Task: estimate the GFN1-xTB (tight binding) result for Ga2InN3 in Cmc21.
Answer: mean atomic volume 14 Å³ per atom

Q: What does MACE-MPA-0 (machine-learned potential) give for NbPbO3 in Pm-3m?
A: The mean atomic volume is 14 Å³ per atom.

Q: What does GGA-PBEsol give for ZnMg3O4 in Cmmm?
A: The mean atomic volume is 9 Å³ per atom.

Task: estimate the GGA-PBEsol result for dhcp Cu.
Answer: mean atomic volume 11 Å³ per atom
Experimentally, Cu (Fm-3m) has a volume of 11.58 Å³/atom (diffraction).

Task: estimate the SevenNet-l3i5 (machine-learned potential) result for Mg3ZnSe2S2 in P4/mmm.
Answer: mean atomic volume 19 Å³ per atom

Task: estimate the GGA-PBEsol result for SiGe9 in Cm.
Answer: mean atomic volume 23 Å³ per atom

Task: estimate the GGA-PBE result for GeSiN2O in P21.
Answer: mean atomic volume 13 Å³ per atom

Q: What does PET-OMAD-S (machine-learned potential) give for Al4Ti in R-3m?
A: The mean atomic volume is 16 Å³ per atom.

Task: estimate the PET-OMat-S (machine-learned potential) result for GaAlN2 in Pmn21.
Answer: mean atomic volume 11 Å³ per atom

Q: What does r²SCAN give for phenacite-type Ge3N4?
A: The mean atomic volume is 12 Å³ per atom.

Q: What does PET-OMat-S (machine-learned potential) give for Al5GaAs6 in Cm?
A: The mean atomic volume is 24 Å³ per atom.

Task: estimate the GGA-PBEsol result for hexagonal close-packed Tc.
Answer: mean atomic volume 14 Å³ per atom
Experiment gives it a volume of 14.30 Å³/atom (diffraction).

Task: estimate the MACE-MPA-0 (machine-learned potential) result for ZnCdMg2O4 in Pmm2.
Answer: mean atomic volume 11 Å³ per atom

Q: What does PET-OMAD-S (machine-learned potential) give for GaAlIn2S2Te2 in C2?
A: The mean atomic volume is 27 Å³ per atom.

Q: What does PET-OMat-S (machine-learned potential) give for NiCo2SiGe in P3m1?
A: The mean atomic volume is 12 Å³ per atom.

Task: estimate the PBE+D3(BJ) result for Sb2SeTe2 in R3m.
Answer: mean atomic volume 29 Å³ per atom
Experimentally, Sb2SeTe2 (R-3m) has a volume of 30.32 Å³/atom (302 K, diffraction).

Q: What does r2SCAN+D3(BJ) give for gray As?
A: The mean atomic volume is 22 Å³ per atom.
Measurements on it find a volume of 21.30 Å³/atom (4 K, diffraction).

Task: estimate the MACE-MPA-0 (machine-learned potential) result for Rb2H4ZnCdO2I6 in P1.
Answer: mean atomic volume 33 Å³ per atom

Task: estimate the GGA-PBEsol result for NiW4 in Fmmm.
Answer: mean atomic volume 15 Å³ per atom

Task: estimate the GGA-PBEsol result for Th2SiGeO8 in I-4m2.
Answer: mean atomic volume 14 Å³ per atom

Q: What does MACE-MPA-0 (machine-learned potential) give for GaInSc2Y2N6 in C2?
A: The mean atomic volume is 13 Å³ per atom.

Task: estimate the RPBE+D3 result for β-HgS in F-43m.
Answer: mean atomic volume 26 Å³ per atom
When HgS (F-43m) is measured, the volume is 25.05 Å³/atom (diffraction).

Task: estimate the GGA-PBE result for SnGeO4 in Cmmm.
Answer: mean atomic volume 11 Å³ per atom

Task: estimate the SevenNet-0 (machine-learned potential) result for NbYO4 in P21.
Answer: mean atomic volume 12 Å³ per atom
When NbYO4 (C2/c) is measured, the volume is 12.36 Å³/atom (diffraction).